CeAuAl3 (I4mm): calculated and measured properties

Band gap. Calculations give 0.00 eV with DFT-r2SCAN. In the lab it is 0 eV (a metal, no gap).